- monoclinic Al1 Ga2 Te3 (space group C2/m, #12): hybrid DFT (HSE06) theoretical band gap 2.02 eV
- monoclinic Sb1 Se2 (space group C2/m, #12): hybrid DFT (HSE06) theoretical band gap 1.30 eV
- orthorhombic Ge1 Sc3 Te2 (space group Fddd, #70): DFT (r2SCAN) theoretical band gap 0.00 eV
- monoclinic Cd2 Hg2 Te5 Zn1 (space group C2, #5): r2SCAN+rVV10 theoretical band gap 0.56 eV
- Na2WO4 (space group Fd-3m): DD-RSH-CAM with spin-orbit coupling theoretical band gap 9.05 eV
- In2GeTe (space group I-42d): HSEsol theoretical band gap 0.49 eV
- triclinic N2 O11 Zr7 (space group P1, #1): hybrid DFT (HSE06) theoretical band gap 4.60 eV
- pretulite (ScPO4): HSE06+D3 theoretical band gap 6.81 eV; vs expt.: optical gap = 7.5 eV (powder, exciton peak in VUV luminescence excitation spectrum)
- monoclinic Cs1 Cu1 S3 (space group C2/c, #15): hybrid DFT (HSE06) theoretical band gap 1.89 eV
- CdInSbSe (space group R3m): HSE06+D3 theoretical band gap 0.52 eV
- tetragonal Au1 Hf1 Pt1 (space group P4/nmm, #129): DFT (r2SCAN) theoretical band gap 0.00 eV
- tetragonal Ba2 Na1 O6 Re1 (space group I4/m, #87): hybrid DFT (HSE06) theoretical band gap 3.37 eV
- cubic Al2 Ni6 Zr3 (space group Im-3m, #229): DFT (r2SCAN) theoretical band gap 0.00 eV
- orthorhombic Li2 O1 S2 Si1 (space group Cmc21, #36): HSE06+D3 theoretical band gap 5.01 eV
- trigonal Cd2 P2 Sr1 (space group P-3m1, #164): hybrid DFT (HSE06) theoretical band gap 1.48 eV; vs expt.: band gap = 1.29 eV (a direct gap, at 298 K, by photoluminescence, on a powder)
- monoclinic O12 W4 Zr1 (space group P21/c, #14): hybrid DFT (HSE06) theoretical band gap 1.47 eV
- Mg2GeSiN4 (space group Pmn21): hybrid DFT (HSE06) theoretical band gap 3.97 eV
- tetragonal Cu1 Re4 Ti5 (space group P4/mmm, #123): DFT (r2SCAN) theoretical band gap 0.00 eV
- tetragonal Al1 Cu1 Mg2 Se4 (space group I-42m, #121): an optimally tuned hybrid with spin-orbit coupling theoretical band gap 3.17 eV
- delafossite CuScO2 (space group R-3m, #166): DD-RSH-CAM with spin-orbit coupling theoretical band gap 4.59 eV; vs expt.: optical gap = 3.88 eV (3-layer polytype, powder, UV-vis absorption spectra)
- cubic ordered Mg0.125Cd0.875Te (space group F-43m, #216): DD-RSH-CAM with spin-orbit coupling theoretical band gap 1.90 eV
- monoclinic Sn1 Te4 Y2 (space group C2/m, #12): hybrid DFT (HSE06) theoretical band gap 0.87 eV
- Sr(N3)2 (space group Fddd): an optimally tuned hybrid with spin-orbit coupling theoretical band gap 6.73 eV
- hexagonal Lu1 O3 Sc1 (space group P63cm, #185): G0W0 with spin-orbit coupling theoretical band gap 5.48 eV
- Nd2Ho2Ir3 (space group R-3m): DFT (r2SCAN) (remark: 4f levels left out) theoretical band gap 0.00 eV
- SrTi(BO3)2 (space group R-3): hybrid DFT (HSE06) theoretical band gap 4.88 eV
- HgCdPCl (space group Pmma): HSE06 with spin-orbit coupling theoretical band gap 2.61 eV
- forsterite (Mg2SiO4) (space group Pnma, #62): r2SCANh theoretical band gap 6.62 eV; vs expt.: optical gap = 7.5 eV (forsterite, single crystal, onset of absorption, possibly excitonic, band gap may be higher, optical transmission)
- Nb3N2 (space group Immm): hybrid DFT (HSE06) theoretical band gap 0.00 eV
- hexagonal In1 Pt1 Y1 (space group P-62m, #189): DFT (r2SCAN) theoretical band gap 0.00 eV; vs expt.: band gap = 0 eV (a metal, no gap)
- triclinic Ca1 Ge1 O5 Sn1 (space group P-1, #2): evGW0 theoretical band gap 5.63 eV
- tetragonal C1 Ti1 V2 (space group P4/nmm, #129): DFT-PBEsol theoretical band gap 0.00 eV